Calculated properties

Y2SiGeO7 (space group P21/m); MACE-MPA-0 (machine-learned potential); volume 13.8 Å³ per atom
B2 RuAl, under uniaxial strain of -1.2% in the [001] direction; GGA-PBEsol; volume 13.1 Å³ per atom; vs experiment: unstrained RuAl (Pm-3m): volume = 13.39 Å³/atom (diffraction)
rhombohedral Al4 As7 In4 N1 (space group R3m); HISS; volume 23.4 Å³ per atom
orthorhombic potassium mercury aluminum sulfide KHg2AlS4 (space group I222), at 1.5 gigapascals; DFT-LDA; volume 22.7 Å³ per atom
tetragonal intermetallic CaLa2Cu (space group P4/mmm); r²SCAN; volume 33.1 Å³ per atom
NiAs-type NbS (space group P63/mmc); HISS; volume 15.2 Å³ per atom; vs experiment: volume = 15.42 Å³/atom (diffraction)
HFeO2 (space group P1); rVV10; volume 9.4 Å³ per atom; vs experiment: HFeO2 (Cmc21): volume = 9.32 Å³/atom (diffraction)
monoclinic As1 Sb3 Se4 Te2 (space group Pm); DFT-LDA; volume 26.2 Å³ per atom